First-principles data

Crystal & Symmetry & Case & Method & Volume per atom [Å^3/atom] & expt. \\
\hline
cubic BP & - & uniaxial strain ∥ [110]: -2% & PBE0 & 11.3 & unstrained BP (F-43m): volume = 11.77 Å³/atom (diffraction) \\
CrMoV2 & F-43m & (001)-plane biaxial strain: -1.5% & MS1 & 13.0 & - \\